Simulation summary

Experimentally, unstrained CrSb2 (orthorhombic marcasite, Pnnm) has an ordered moment of 1.9 μB (for Cr, neutron diffraction). We ran LDA on chromium diantimonide (CrSb2) (Fdd2) (-1.5% biaxial strain in the (010) plane) and found that its electronic DOS in a window of about ±0.4 eV centered on the Fermi energy is 0.360 states/eV per atom and its largest local magnetic moment (spin contribution) is 3.017 μ_B. Experimentally, Co2TiO4 (alloy, Fd-3m) has an ordered moment of 2.11 μB (for Co, 1.6 K, neutron powder diffraction). When spinel cobalt orthotitanate (Fd-3m) is calculated with LDA, the electronic DOS in a window of about ±0.4 eV centered on the Fermi energy is 0.750 states/eV per atom, the near-EF spin polarization is 33.82 % and the largest local magnetic moment (spin contribution) is 0.679 μ_B. When Mo3ReSe8 (Pmm2) is calculated with optB88-vdW, the electronic DOS in a window of about ±0.4 eV centered on the Fermi energy is 0.248 states/eV per atom. We ran r2SCAN on ordered GeS0.8Se1.2 (P-3m1) (+3.6% biaxial strain in the (0001) plane) and found that its electronic DOS in a window of about ±0.4 eV centered on the Fermi energy is 0.195 states/eV per atom.